compound; symmetry; system; functional; volume [Å³ per atom]; lab value
Be3P2; P6_3/mmc; -; DFT-PBEsol; 13.4; -
AgAlGeSe4; I-4; -; hybrid DFT (HSE06); 25.6; -
PdPt2Bi2; R-3m; +1% biaxial strain in the (0001) plane; SevenNet-0 (machine-learned potential); 22.3; -
TiPtSSe3; Pm; -; rVV10; 21.6; -
K2LiSb; F-43m; -; DFT (r2SCAN); 30.3; -
Hf3In2Al; P4/mmm; -; DFT-PBEsol; 20.0; -
CSi9; Imm2; -; PET-OMAD-S (machine-learned potential); 17.6; -
Bi2WO6; Aea2; -; DFT (r2SCAN); 14.0; Bi2WO6 (Pca21): volume 13.55 Å³/atom (diffraction)
Mg2Si2PSb2As; C2; -; r2SCAN+rVV10; 25.6; -
rutile-type IrO2; -; uniaxial [001] strain of -1.5%; SevenNet-0 (machine-learned potential); 11.0; unstrained IrO2 (P42/mnm): volume 10.68 Å³/atom (diffraction)
BeZn2HgTe4; P-42m; -; PET-OMat-S (machine-learned potential); 29.4; -
InZn2; R-3m; -; DFT-PBEsol; 20.1; -
GaAl5SbAs5; P3m1; (0001) biaxial strain, ε = -3%; TPSSh; 22.9; -
ScCoC2; P4/nmm; -; PET-OMat-S (machine-learned potential); 10.2; -
SrIn2O4; P2_1; -; DFT-PBEsol; 15.3; SrIn2O4 (Pnma): volume 13.10 Å³/atom (diffraction)
NbRuZn; P6_3/mmc; -; hybrid DFT (HSE06); 14.9; -